MnSr8Ba7O16 (C2/m) by r²SCAN0 -> computed band gap 4.29 eV
beta-TaON (P21/c) by DD-r²SCANH with spin-orbit coupling -> computed band gap 3.22 eV; vs measured: band gap = 2.29 eV
NiK2As2 (Cmcm) by HSE06 -> computed band gap 1.40 eV
SiB3 (Imma) by HSE06 -> computed band gap 2.15 eV; vs measured: band gap = 2.0 eV (diffuse reflectance)
CrIn3O6 (R-3) by HSE06 -> computed band gap 2.98 eV
Pt4Zr3Sb4 (I-42m) by r2SCAN -> computed band gap 1.21 eV
Sc16Cu32Ga15Si (Im-3m) by r2SCAN -> computed band gap 0.00 eV
GaAg9Se6 (P213) by r²SCAN+rVV10 -> computed band gap 0.23 eV
Sn2O3 (R-3) by DD-RSH-CAM with spin-orbit coupling -> computed band gap 3.89 eV
VCu2CsSe4 (Ama2) by HSE06 -> computed band gap 1.82 eV
MoPa3Li12Se16 (P1) by HSE06 -> computed band gap 1.27 eV
Sn2Ag6Ba (R-3m) by r²SCAN+rVV10 -> computed band gap 0.00 eV
Rb2NaSbSe4 (I-42m) by DD-RSH-CAM with spin-orbit coupling -> computed band gap 3.28 eV
BeZn3Te4 (P-43m) by r2SCAN -> computed band gap 2.29 eV
Rb3PSe4 (I-43m) by G0W0 with spin-orbit coupling -> computed band gap 3.70 eV
Ti3Mg2O8 (P63mc) by r²SCANh -> computed band gap 4.11 eV
Bi3SiS6 (Cmc21) by HSE06 -> computed band gap 0.00 eV
Rh2UO6 (P42/mnm) by HSE06 -> computed band gap 2.13 eV
paranatrolite (Na2Al2Si3O10·3H2O) by GW (G0W0@r²SCAN) -> computed band gap 8.37 eV
Sn2Ag3Ge3P6 (I-43m) by HSE06 -> computed band gap 0.50 eV
Ga8Cu7LiO16 (C2/m) by r²SCANh -> computed band gap 2.30 eV
In2SrTe2Se2 (Cccm) by G0W0 with spin-orbit coupling -> computed band gap 2.46 eV
RhAl7Cu8O16 (R-3m) by B3LYP -> computed band gap 3.55 eV
BiTlO3 (Pna21) by G0W0 with spin-orbit coupling -> computed band gap 2.24 eV